Simulation summary

rhombohedral Hf2Ru3Sb2 (No. 160)
functional: r²SCAN+rVV10
volume: 17.9 Å3/atom

monoclinic SnTe5 (No. 10)
functional: DFT-r2SCAN
volume: 33.1 Å3/atom

orthorhombic CaO3Ti
functional: DFT-HSE06
volume: 11.1 Å3/atom
measured: volume = 11.18 Å³/atom (298 K, diffraction)

orthorhombic SiWZr (No. 62)
functional: DFT-r2SCAN
volume: 16.8 Å3/atom

triclinic As16Be16CP16Si15 (No. 1)
functional: r²SCANh
volume: 17.4 Å3/atom

orthorhombic CoInZr (No. 51)
functional: r²SCAN+rVV10
volume: 17.7 Å3/atom

Ag2GeS3 (Cmc21)
functional: DFT-r2SCAN
volume: 22.4 Å3/atom
measured: volume = 22.06 Å³/atom (diffraction)

monoclinic AsIn31S16Te32 (No. 8)
functional: HSEsol
volume: 32.3 Å3/atom

tetragonal CrCu24S32Sn3W4 (No. 121)
functional: DFT-r2SCAN
volume: 18.6 Å3/atom

MnCo5 (P-3m1)
functional: DFT-r2SCAN
volume: 11.3 Å3/atom

YCoW2O8 (Pc)
functional: r²SCAN+U
volume: 11.9 Å3/atom

triclinic Cd8CrHg3Te12 (No. 1)
functional: r²SCANh
volume: 34.7 Å3/atom

triclinic CuGe4O12Tb2 (No. 2)
functional: DFT-r2SCAN
volume: 13.3 Å3/atom
measured: volume = 13.33 Å³/atom (diffraction)

Mg3Bi2 (Ia-3)
functional: DFT-r2SCAN
volume: 31.4 Å3/atom

orthorhombic SiSr2
functional: DFT-r2SCAN
volume: 33.4 Å3/atom
measured: volume = 33.35 Å³/atom (diffraction)

rhombohedral Nb7Ni6 (No. 166)
functional: DFT-PBEsol
volume: 14.1 Å3/atom

triclinic CdHg7S16Zn8 (No. 1)
functional: r²SCANh
volume: 22.5 Å3/atom

monoclinic O4WZn
functional: r²SCAN+U
volume: 11.0 Å3/atom
measured: volume = 11.03 Å³/atom (diffraction)

monoclinic CuIn31S32Te16 (No. 8), spin-restricted
functional: r²SCAN+rVV10
volume: 30.7 Å3/atom

monoclinic Gd4I5Si (No. 12)
functional: DFT-r2SCAN
volume: 34.9 Å3/atom

rhombohedral Mg3MoO6 (No. 146)
functional: DFT-HSE06
volume: 10.4 Å3/atom

hexagonal BO3SbSr3 (No. 194)
functional: DFT-HSE06
volume: 21.1 Å3/atom

tetragonal As32Be16Ge8MoSn7 (No. 81)
functional: DFT-r2SCAN
volume: 20.9 Å3/atom

rhombohedral Ni5Sr2Zn12 (No. 166)
functional: DFT-r2SCAN
volume: 15.2 Å3/atom

GaInO3 II
functional: DFT-r2SCAN
volume: 11.5 Å3/atom
measured: volume = 11.42 Å³/atom (diffraction)

hexagonal BaMgO4Si (No. 173)
functional: DFT-r2SCAN
volume: 15.1 Å3/atom

hexagonal MoRu7 (No. 187)
functional: MS2
volume: 13.6 Å3/atom

Na3LiWO5 (P-1)
functional: DFT-r2SCAN
volume: 11.3 Å3/atom

Ti8Si (C2/m)
functional: DFT-r2SCAN
volume: 16.7 Å3/atom

tetragonal Se3TeZn4 (No. 121)
functional: r²SCAN+rVV10
volume: 23.8 Å3/atom

orthorhombic CuGaO2 (No. 33)
functional: r²SCAN+rVV10
volume: 11.7 Å3/atom
measured: volume = 11.90 Å³/atom (293 K, diffraction)

orthorhombic Mg32Pt16Sn15Zn (No. 42)
functional: DFT-r2SCAN
volume: 19.4 Å3/atom